Computed values

Mg2Zn3O5 (I-4m2) by PBE -> formation energy -1.92 eV per atom
TeSnO4 (#65) by PBEsol -> theoretical Eg^dir 1.742 eV
tellurium-I, +1% uniaxial strain along [11-20] by PBE+D3 (remark: without LO-TO splitting) -> top zone-centre optical mode 127 1/cm [measured: unstrained Te (trigonal, P3121): highest zone-centre phonon 140 cm⁻¹ (300 K, Raman scattering)]
In3GaTe4 (#97), +3% biaxial strain in the (001) plane by PBE -> length of lattice vector a 8.705 Å, lattice constant c 7.080 Å, crystal density 5.723 g/cm^3, mean NN distance 3.024 Å, distance from indium to the closest atom in its first coordination shell 2.853 Å, distance from indium to the furthest atom in its first coordination sphere 3.649 Å
In2SeS (#187), +1.6% biaxial strain in the (0001) plane by PBE+D3(BJ) -> theoretical Eg^dir 0.252 eV
K3FeAs2O8 (#15) by r2SCAN -> largest on-site spin moment 4.180 μB
Ag4AlVO6 (#22) by PBE -> distance from vanadium to the furthest atom in its first coordination sphere 2.018 Å
CdZnGa4O8 (#12), +1% biaxial strain in the (001) plane by HSE06@PBE -> theoretical Eg^dir 2.266 eV
Si3GeO8 (#47), +1.5% uniaxial strain along [100] by r2SCAN -> mean atomic volume 8.2 Å3/atom
Pd3AgCuIn (#156) by MACE-MPA-0 (machine-learned potential) -> mean atomic volume 16.1 Å3/atom
Pb2ZrTiO6 (Amm2) by PBE -> length of lattice vector a 4.014 Å, unit cell dimension b 8.008 Å, lattice constant c 8.929 Å, crystal density 7.516 g/cm^3, mean NN distance 2.033 Å
GaAlSe3 (#8) by PBEsol -> theoretical bandgap 0.70 eV
molybdenum(IV) selenide, atomically thin sheet by PBE -> workfunction 5.10 eV
FeSi-type ruthenium monosilicide (#198) by r2SCAN -> mean atomic volume 13.1 Å3/atom
octalithium stannate (#185) by LDA -> crystal density 3.201 g/cm^3, mean NN distance 1.909 Å, length of lattice vector a 5.535 Å, lattice constant c 10.57 Å, average Sn-site bond length (4 nearest neighbors) 1.947 Å
TaPt3S6Se2 (#10) by GFN1-xTB (tight binding) (remark: doubtful: the average over energy may be far from the value at the Fermi level itself, and can even change the other way) -> electronic DOS in a window of about ±0.4 eV centered on the Fermi energy 0.355 states/eV per atom
2H-molybdenum(IV) telluride (#194) by r2SCAN+rVV10 (remark: doubtful: it includes the strain energy of another functional's geometry) -> formation energy -0.30 eV per atom [measured: MoTe2 (P21/m): formation enthalpy -84 kJ/mol (powder, 298.15 K, quoted from O'Hare and Hope)]
Mn2ZnO4 (#88) by PBEsol (remark: not the ground state) -> largest on-site spin moment 3.163 μB
MoSi2-type Au2Al, at 16 GPa by PBE+D3(BJ)-ATM (remark: without LO-TO splitting) -> top zone-centre optical mode 257 1/cm
Ag2Br3 (#167) by GFN1-xTB (tight binding) -> mean atomic volume 27.3 Å3/atom
HfTiSi4 (#22), at 7.5 GPa by PET-OMat-S (machine-learned potential) -> mean atomic volume 14.5 Å3/atom
rock salt magnesium selenide (#225), +1.5% uniaxial strain along [110] by PBEsol -> static dielectric constant ε0 18.1
Pb2ZrSnO6 (#160) by PBE -> formation energy -1.96 eV per atom
WReO6 (#123), +1.5% biaxial strain in the (001) plane by r2SCAN -> electronic DOS in a window of about ±0.2 eV centered on the Fermi energy 0.176 states/eV per atom